DFT results

Calculations on Na₂Ca₂AsP [P4̄m2] with PBEsol yield a volume of 26.1 Å³/atom.

With LDA, we obtain for Ag₆InSn [P6̄m2] a volume of 17.3 Å³/atom.

Calculations on Ti4Ta4SiGe3 [Amm2] with HSE03 yield a volume of 16.8 Å³/atom.

Calculations on Mg₂GeS₄ [Fd3̄m] with SevenNet-0+D3(BJ) (machine-learned potential) yield a volume of 19.3 Å³/atom.

With PBEsol, we obtain for Pt3Zn [Fmmm] a volume of 14.6 Å³/atom. When Pt3Zn (Pm-3m) is measured, the volume is 14.75 Å³/atom (diffraction).

With MACE-MPA-0 (machine-learned potential), we obtain for Cs₅CuO₂Te [P4/mmm] (under 1 GPa) a volume of 37.1 Å³/atom.

Calculations on CaNb2Ir2 [I4/mmm] with HSE06 yield a volume of 20.4 Å³/atom.

Calculations on ZnCd₂C₃N₆ [C2/m] with optB88-vdW yield a volume of 12.7 Å³/atom.